Calculated properties

Calculations on Fe₃In (Pm-3m, No. 221) with PBE yield a volume per atom of 13.8 Å3/atom. Calculations on Ag₂TaAsO₆ (R-3, No. 148) with PBE yield a directionally averaged hole effective mass (harmonic mean) of 1.880 mₑ. With GLLB-SC, we obtain for an atomically thin sheet of GeSb₂STe₃ (+1.5% uniaxial strain in its plane, at right angles to a shortest lattice vector) a CBM effective mass of 0.15 mₑ. With GLLB-SC, we obtain for Li₂ZnSnSe₄ (I-4, No. 82) (+1% biaxial strain in the (001) plane) a CBM effective mass of 0.32 mₑ. Calculations on Ag₂Nb₃S₆Te (Amm2, No. 38) with LDA yield a DOS near EF (about ±0.4 eV) of 0.398 states/eV per atom. Calculations on Cu₂CdSnO₄ (P-3m1, No. 164) (at 16 GPa) with PBEsol+D3(BJ) yield a DOS near EF (about ±0.2 eV) of 0.471 states/eV per atom and a maximum local spin moment of 0.000 Bohr magnetons. Calculations on LaBiFe₂O₆ (R32, No. 155) (at 7.5 GPa) with RPBE yield a total magnetic moment per atom of 0.61 μ_B/atom. With PET-OMat-S (machine-learned potential), we obtain for ordered PdGe₀.₅Si₀.₅ (P2₁, No. 4) a volume per atom of 15.5 Å3/atom. Calculations on KNiP₃O₉ (R3, No. 146) with PBE+U yield a volume per atom of 15.3 Å3/atom. When it is measured, the volume is 14.58 Å³/atom (diffraction). With PBE, we obtain for WReO6 (P4/mmm) (-3.6% biaxial strain in the (001) plane, other dimensions held) (remark: doubtful) a shortest center-to-vertex distance in the O coordination polyhedron of 1.831 Å. With PBE+D3(BJ), we obtain for rutile-type CaBr₂ (P4₂/mnm, No. 136) a theoretical density of 3.346 g/cm³, a mean nearest-neighbour (NN) spacing of 2.882 Å, a length of lattice vector a of 6.754 Å, a c of 4.350 Å and a d_min(Ca–any atom) of 2.882 Å. In experiments on CaBr2 (orthorhombic, Pnnm), the density is 3.353 g/cm³ (298 K). Calculations on Zn₂Si₂S₃Te₃ (C2/m, No. 12) (+1.5% shear strain between [001] and [010]) with PET-OMAD-S (machine-learned potential) yield a strain energy Es of 0.304 meV per atom and a shear stress component of 0.292 GPa. With PBE+U, we obtain for Pb₂ZrTiO₆ (Pmm2, No. 25) a CBM effective mass of 0.34 mₑ. Calculations on YFeNi₄C₈ (F-43m, No. 216) with PBE yield a formation energy of 0.83 eV per atom. With PET-MAD-S 1.6+D3(BJ) (machine-learned potential), we obtain for ZrSiC2 (R3m) (remark: doubtful: the cell is unstable against strain in DFT) a G_VRH of 59.37 GPa, a Young's modulus (Voigt–Reuss–Hill average) of 158.4 GPa, an elastic constant C11 of 278.1 GPa, an elastic constant C12 of 74.48 GPa, an elastic constant C13 of 96.53 GPa and an elastic constant C33 of 352.4 GPa. Calculations on an atomically thin sheet of WO₂ with PBE0@PBE yield an IP of 7.07 eV. With PBE, we obtain for Ti4Mo2AlSn (R-3m) a volume per atom of 16.6 Å3/atom. Calculations on Ba₅Ni₂CrO₁₀ (I4/mmm, No. 139) with PBE+U yield a computed band gap on the k-point mesh, which may exceed the true gap (0 if below 0.1 eV) of 0.00 eV. Calculations on w-BN with rev-vdW-DF2 yield an energy relative to the P63/mmc phase of 14.20 meV per atom. With rev-vdW-DF2, we obtain for PbMgS₂ (R3m, No. 160) (at 6 GPa) a length of lattice vector a of 3.887 Å, a c of 22.88 Å, a theoretical density of 4.920 g/cm³, a mean nearest-neighbour (NN) spacing of 2.461 Å, a shortest center-to-vertex distance in the Pb coordination polyhedron of 2.699 Å and a distance from lead to the furthest atom in its first coordination sphere of 2.699 Å. With LDA, we obtain for CuZn2ScSe4 (I-42m) a bulk modulus of 71 GPa. With PBEsol, we obtain for monoclinic In₂Ge₂O₇ (+3% biaxial strain in the (001) plane, other dimensions held) (remark: doubtful) a strain energy Es of 20.53 meV per atom. With PET-OMat-S (machine-learned potential), we obtain for HfVCSi (R3m, No. 160) a G_VRH of 53.20 GPa, a Young's modulus (Voigt–Reuss–Hill average) of 143.9 GPa, an elastic constant C11 of 245.7 GPa, an elastic constant C12 of 105.2 GPa, an elastic constant C13 of 125.5 GPa and an elastic constant C33 of 263.4 GPa. With PET-OMat-S+D3(BJ) (machine-learned potential), we obtain for GaVC₂ (P6₃mc, No. 186) a lowest zone-center optical phonon frequency (negative if imaginary) of 69.58 cm-1.